First-principles data

Crystal, Space group, System, measured, Method, Remark, Result
RhTaW2, Fm-3m, -, -, LDA, doubtful: it includes the strain energy of another functional's geometry, ΔHf 0.2 eV/atom
Mg2O3Zn, I4/mmm, +1% biaxial strain in the (100) plane, -, LDA, -, total energy per atom referenced to zero strain 2.157 meV atom⁻¹; average of the two in-plane principal stresses (tension taken as positive) 3.673 GPa
CuY, Cmcm, -, CuY (Pm-3m): Poisson's ratio 0.3 (from measured elastic constants), r2SCAN, -, DOS near EF (about ±0.2 eV) 0.780 states/eV per atom; mean Fermi speed 3.426 10⁵ m/s; Voigt–Reuss–Hill shear modulus 15.45 GPa; E_Hill 43.19 GPa; Poisson's ratio (Voigt–Reuss–Hill average) 0.398; longitudinal sound speed in the polycrystalline material 3.932 km/s
MgSSe3Zn3, P3m1, -, -, PBEsol, -, ΔHf -0.8 eV/atom
F6Mn2Pb, P-31m, -, -, PBEsol+SOC, -, magnetization M 1.1 μ_B/atom
CdHgSe2, P4/mmm, -, -, LDA, -, Debye temperature ΘD from the average sound velocity 228.4 K
CH3Cl3Sn, Pnma, -, -, DSH, -, theoretical bandgap 7.2 eV
C3H3BrN2S3, P21/m, -0.5% biaxial strain in the (001) plane, -, r²SCAN+D3(BJ), -, theoretical bandgap 1.6 eV
Co4P3Sr, P4/mmm, -, -, r2SCAN, -, crystallographic density Dx 6.071 g/cm3; average nearest-neighbour interatomic distance 2.301 angstrom; cell parameter a 3.652 angstrom; cell length c 8.536 angstrom; Co-site bond length averaged over the 4 nearest neighbours 2.204 angstrom
AsSbY2, P4/mmm, -, -, RPA@r²SCAN, -, ΔHf -1.5 eV/atom
C4HfSi4Sn, Cm, +3% biaxial strain in the (001) plane, -, PBEsol, -, total energy per atom referenced to zero strain 18.38 meV atom⁻¹; average of the two in-plane principal stresses (tension taken as positive) 6.479 GPa
chromium diarsenide, Cmc21, -, -, PET-OMat-S (machine-learned potential), -, "Voigt–Reuss–Hill shear modulus 67.91 GPa; E_Hill 172.2 GPa; relative energy E_rel (reference: C2/m structure) 54.59 meV atom⁻¹; Poisson's ratio (Voigt–Reuss–Hill average) 0.268; longitudinal sound speed in the polycrystalline material 5.439 km/s; speed of sound (shear waves, polycrystal) 3.064 km/s"
Mg2SSn2Te3, P4mm, -, -, r2SCAN, -, crystallographic density Dx 5.207 g/cm3; average nearest-neighbour interatomic distance 2.856 angstrom; cell parameter a 4.284 angstrom; cell length c 12.18 angstrom; Mg-site bond length averaged over the 6 nearest neighbours 2.995 angstrom
InO6SbSc2, R3, -, -, PBEsol, doubtful, electron effective mass m* 2.04 m_0
MgCd2ZnTe4, R3m, -, -, r2SCAN, -, electron effective mass m* 0.13 m_0
BaMn2Si2, I4/mmm, -, -, r²SCAN-L, -, DOS near EF (about ±0.2 eV) 0.495 states/eV per atom; largest on-site spin moment 2.923 μ_B
Y4PdAu2Zn, R-3m, +2% uniaxial strain along [11-20], -, HSE06, -, DOS near EF (about ±0.2 eV) 0.447 states/eV per atom
LiMoOP, Pmma, -2.4% biaxial strain in the (100) plane, -, revTPSS, -, theoretical bandgap 0.0 eV
Cs4CuRbSb2, R-3m, -, -, LDA, -, electron effective mass m* 0.16 m_0
Al3GaO4, C2, -1% biaxial strain in the (001) plane, -, HSE06, -, photon energy at which the absorption coefficient reaches 10 μm⁻¹ 3.644 eV; reflectance at 589 nm 11.09 %; RI at 589 nm 1.998; k (589 nm) 0.000; RI at 193 nm 1.767; k (193 nm) 0.681
Mo2NbSe4Te2, P-6m2, -0.8% uniaxial strain along [11-20], -, r²SCAN+D3(BJ), -, cell parameter a 3.384 angstrom; cell length c 20.95 angstrom; crystallographic density Dx 6.881 g/cm3; average nearest-neighbour interatomic distance 2.619 angstrom; shortest Te–neighbor distance in the first coordination shell 2.779 angstrom; longest Te bond length in the first coordination shell 2.780 angstrom
AsMg2P7, P1, -1% uniaxial strain along [001], -, PET-OMAD-S (machine-learned potential), -, cell volume per atom 20 Å³/atom
Cr2GaZn, I4/mmm, -, -, PBEsol+DMFT, -, theoretical bandgap 0.0 eV
Pd3Hf, Pm-3m, -, -, r2SCAN, -, bulk modulus B0 199 GPa
Br6CsKU, F-43m, -, -, LDA+U, -, magnetization M 0.2 μ_B/atom
Sr2RuAlO6, Fm-3m, +2% biaxial strain in the (001) plane, -, HSE06, not the ground state, crystallographic density Dx 5.696 g/cm3; average nearest-neighbour interatomic distance 2.080 angstrom; shortest Al–neighbor distance in the first coordination shell 1.864 angstrom; longest Al bond length in the first coordination shell 1.962 angstrom; strain along the (001) plane normal -1.448 %
FeLaSn2, Cmcm, -, -, r2SCAN, -, magnetization M 0.6 μ_B/atom
BrF2I3Rb2, Amm2, Amm2 order with 0% unlike pairs, -, PBEsol, doubtful, mean electronic dielectric constant ε∞ 3.934; zero-frequency electronic refractive index (directional average) 1.983
CaO4Ti2, Cmcm, -0.5% biaxial strain in the (001) plane, -, PET-MAD-S 1.6 (machine-learned potential), -, total energy per atom referenced to zero strain 0.550 meV atom⁻¹; average of the two in-plane principal stresses (tension taken as positive) -1.628 GPa
Ra2SH2, I4/mmm, -, -, PBEsol, -, electron effective mass m* 0.34 m_0
FeNiPt2, P4/mmm, +1.5% biaxial strain in the (001) plane, -, r2SCAN, -, cell volume per atom 14 Å³/atom
tungsten diselenide, P-3m1, at 8 GPa, WSe2 (P63/mmc) at ambient pressure: density 9.2 g/cm³, r²SCAN+rVV10, -, crystallographic density Dx 10.22 g/cm3; average nearest-neighbour interatomic distance 2.522 angstrom; shortest distance between tungsten and a neighbouring atom 2.522 angstrom